First-principles data

When unstrained ZnSnP2 (chalcopyrite, I-42d) is measured, a = 5.65, c = 11.3 Å (298 K) and the density is 4.527 g/cm³ (X-ray). We ran hybrid DFT (HSE06) on chalcopyrite zinc tin diphosphide (I-42d, No. 122) (-2% (001) biaxial strain) and found that its lattice parameter a is 5.552 Å, its c-axis lattice parameter is 11.55 Å, its crystallographic density D_x is 4.589 g cm⁻³, its mean distance to the closest neighbouring atom is 2.408 Å, its shortest Sn–neighbor distance in the first coordination shell is 2.500 Å and its longest center-to-vertex distance in the Sn coordination polyhedron is 2.500 Å. In the lab, unstrained CuO3V (Im-3) shows a = 7.248 Å (polycrystal). We ran DFT (r2SCAN) on CuO3V (Im-3, No. 204) (+0.8% (111) biaxial strain) and found that its lattice parameter a is 7.233 Å, its crystallographic density D_x is 5.706 g cm⁻³, its mean distance to the closest neighbouring atom is 1.942 Å, its shortest Cu–neighbor distance in the first coordination shell is 1.951 Å, its longest center-to-vertex distance in the Cu coordination polyhedron is 2.576 Å and its strain perpendicular to the (111) plane is -0.788 %. We ran hybrid DFT (HSE06) on NaBrF2 (R-3m) and found that its lattice parameter a is 3.789 Å, its c-axis lattice parameter is 17.86 Å, its crystallographic density D_x is 3.162 g cm⁻³, its mean distance to the closest neighbouring atom is 2.082 Å, its shortest F–neighbor distance in the first coordination shell is 1.975 Å and its longest center-to-vertex distance in the F coordination polyhedron is 1.975 Å. We ran DFT (r2SCAN) on Rh5InAl4 (P4/mmm) and found that its lattice parameter a is 2.972 Å, its c-axis lattice parameter is 15.71 Å, its crystallographic density D_x is 8.824 g cm⁻³ and its mean distance to the closest neighbouring atom is 2.583 Å. We ran HSE06+D3 on monochlorogermane (Cmc21, No. 36) (+1% (001) biaxial strain) and found that its lattice parameter a is 7.304 Å, its b lattice parameter is 5.652 Å, its c-axis lattice parameter is 8.341 Å, its crystallographic density D_x is 2.143 g cm⁻³, its mean distance to the closest neighbouring atom is 1.652 Å and its shortest H–neighbor distance in the first coordination shell is 1.515 Å. When Ta5Rh (Cmmm) (+3% uniaxial strain along [100]) is calculated with DFT (r2SCAN), the lattice parameter a is 3.375 Å, the b lattice parameter is 13.52 Å, the c-axis lattice parameter is 4.550 Å, the crystallographic density D_x is 16.11 g cm⁻³, the mean distance to the closest neighbouring atom is 2.795 Å and the shortest Ta–neighbor distance in the first coordination shell is 2.775 Å. We ran DFT (r2SCAN) on C2SbSnZr4 (P-6m2, No. 187) (pressurized to 6 GPa) and found that its lattice parameter a is 3.367 Å, its c-axis lattice parameter is 14.16 Å, its crystallographic density D_x is 7.521 g cm⁻³, its mean distance to the closest neighbouring atom is 2.480 Å, its shortest C–neighbor distance in the first coordination shell is 2.300 Å and its longest center-to-vertex distance in the C coordination polyhedron is 2.305 Å. We ran DFT (r2SCAN) on Ba2GaBi2 (Cmc21) and found that its lattice parameter a is 4.940 Å, its b lattice parameter is 17.94 Å, its c-axis lattice parameter is 9.150 Å, its crystallographic density D_x is 6.245 g cm⁻³ and its mean distance to the closest neighbouring atom is 3.152 Å. When O7P4Se (P-1, No. 2) is calculated with rev-vdW-DF2, the lattice parameter a is 6.715 Å, the b lattice parameter is 7.147 Å, the c-axis lattice parameter is 8.163 Å, the crystallographic density D_x is 2.784 g cm⁻³ and the mean distance to the closest neighbouring atom is 1.631 Å. As measured, C7H9NO2S (P1) has a = 5.156, b = 8.325, c = 9.858 Å (single crystal, 295 K, single-crystal X-ray diffraction, on the paper's own axes). When C7H9NO2S (P1, No. 1) is calculated with r2SCAN+D3(BJ), the lattice parameter a is 5.007 Å, the b lattice parameter is 8.175 Å, the c-axis lattice parameter is 9.680 Å, the crystallographic density D_x is 1.506 g cm⁻³, the mean distance to the closest neighbouring atom is 1.160 Å and the shortest C–neighbor distance in the first coordination shell is 1.081 Å. We ran DFT (r2SCAN) on Ti3Mo2C2N3 (R3m) (at 16 GPa) and found that its lattice parameter a is 2.972 Å, its c-axis lattice parameter is 37.22 Å, its crystallographic density D_x is 7.025 g cm⁻³ and its mean distance to the closest neighbouring atom is 2.092 Å. When PdRu6Sn4 (P3m1, No. 156) is calculated with DFT-PBEsol, the lattice parameter a is 4.393 Å, the c-axis lattice parameter is 10.86 Å, the crystallographic density D_x is 10.87 g cm⁻³, the mean distance to the closest neighbouring atom is 2.613 Å, the shortest Sn–neighbor distance in the first coordination shell is 2.552 Å and the longest center-to-vertex distance in the Sn coordination polyhedron is 3.015 Å. We ran DFT (r2SCAN) on Cs2Te3 (Cmc21) (+1% uniaxial strain along [100]) and found that its lattice parameter a is 8.796 Å, its b lattice parameter is 12.30 Å, its c-axis lattice parameter is 8.740 Å, its crystallographic density D_x is 4.558 g cm⁻³, its mean distance to the closest neighbouring atom is 3.222 Å and its shortest Cs–neighbor distance in the first coordination shell is 3.837 Å. In the lab, Ba2O6SbTb (Fm-3m) shows a = 8.452 Å (diffraction). When Ba2O6SbTb (Fm-3m, No. 225) is calculated with DFT-PBEsol, the lattice parameter a is 8.431 Å, the crystallographic density D_x is 7.218 g cm⁻³ and the mean distance to the closest neighbouring atom is 2.216 Å. When GeS7Sb4 (P-3m1, No. 164) is calculated with r2SCAN+rVV10, the lattice parameter a is 3.875 Å, the c-axis lattice parameter is 21.66 Å, the crystallographic density D_x is 4.622 g cm⁻³, the mean distance to the closest neighbouring atom is 2.687 Å, the shortest S–neighbor distance in the first coordination shell is 2.654 Å and the longest center-to-vertex distance in the S coordination polyhedron is 2.888 Å. We ran DFT (r2SCAN) on AsSSc4SeTe (P2/m, No. 10) and found that its lattice parameter a is 6.711 Å, its b lattice parameter is 3.867 Å, its c-axis lattice parameter is 6.822 Å, its crystallographic density D_x is 4.897 g cm⁻³ and its mean distance to the closest neighbouring atom is 2.669 Å.